{"formula": "cubic TiY₃N", "sg": "Pm3̄m", "xc": "LDA", "remark": "doubtful", "V/N [A^3/atom]": 21.0}
{"formula": "trigonal Sn₃Cu₃Pd₄Ni₂", "sg": "P3m1", "xc": "PET-MAD-S 1.6 (machine-learned potential)", "V/N [A^3/atom]": 14.7}
{"formula": "TaFeNi2", "sg": "P4/mmm", "xc": "PET-OMat-S (machine-learned potential)", "V/N [A^3/atom]": 12.3}
{"formula": "tetragonal Rh₆ScHf₃Y₂", "sg": "I4mm", "xc": "PET-OMat-S (machine-learned potential)", "V/N [A^3/atom]": 18.3}
{"formula": "monoclinic ordered Sn₂.₅Si₀.₅C₂", "sg": "Cm", "xc": "r²SCAN", "V/N [A^3/atom]": 17.4}
{"formula": "orthorhombic FeTaSc₂", "sg": "Imm2", "xc": "LDA", "V/N [A^3/atom]": 17.0}
{"formula": "monoclinic Bi₄CaSrO₈", "sg": "Cm", "xc": "r2SCAN+D3(BJ)", "V/N [A^3/atom]": 17.4}
{"formula": "rhombohedral TaYMg₂O₆", "sg": "R3", "xc": "GGA-PBEsol", "V/N [A^3/atom]": 11.6}
{"formula": "monoclinic NbHf₃N₄", "sg": "C2/c", "xc": "PET-OMat-S (machine-learned potential)", "V/N [A^3/atom]": 11.5}
{"formula": "orthorhombic Pd₂V", "sg": "Immm", "case": "(010) biaxial strain, ε = +2%", "xc": "r²SCAN", "V/N [A^3/atom]": 14.3, "experimental value": "unstrained Pd2V (Immm): volume = 14.18 Å³/atom (diffraction)"}
{"formula": "trigonal Sn₄Cu₃Au", "sg": "P3̄m1", "case": "under uniaxial strain of -0.5% in the [112̄0] direction", "xc": "GGA-PBEsol", "V/N [A^3/atom]": 19.3}
{"formula": "orthorhombic NaC (sodium carbide)", "sg": "Immm", "xc": "PET-OMat-S (machine-learned potential)", "V/N [A^3/atom]": 18.1, "experimental value": "volume = 18.05 Å³/atom (diffraction)"}
{"formula": "MgCdHg2Se4", "sg": "Amm2", "xc": "GGA-PBEsol", "V/N [A^3/atom]": 28.1}
{"formula": "orthorhombic AgHg₂Sb", "sg": "Amm2", "xc": "PET-MAD-S 1.6 (machine-learned potential)", "remark": "doubtful", "V/N [A^3/atom]": 28.9}
{"formula": "orthorhombic In₂NiGd", "sg": "Cmcm", "xc": "GGA-PBEsol", "V/N [A^3/atom]": 20.3}
{"formula": "monoclinic Pt₃CoFe₂", "sg": "P2/m", "xc": "optPBE-vdW", "V/N [A^3/atom]": 14.0}